fluorite titanium dioxide (Fm-3m) | Buckingham (force field) | volume per atom 9 Å3/atom [experiment: TiO2 (P42/mnm): volume 10.40 Å³/atom (diffraction)]
HgZnTe2 (P3m1), +0.5% uniaxial strain along [0001] | PBE | volume per atom 34 Å3/atom
Ni3Cu3InBi (Pm), -0.5% biaxial strain in the (001) plane | SevenNet-l3i5 (machine-learned potential) (remark: doubtful: it relaxed to a cell whose proportions differ from the given one's by over 8%) | volume per atom 14 Å3/atom
cubic perovskite strontium stannate | optB88-vdW | volume per atom 14 Å3/atom [experiment: SrSnO3 (Pnma): volume 13.13 Å³/atom (diffraction)]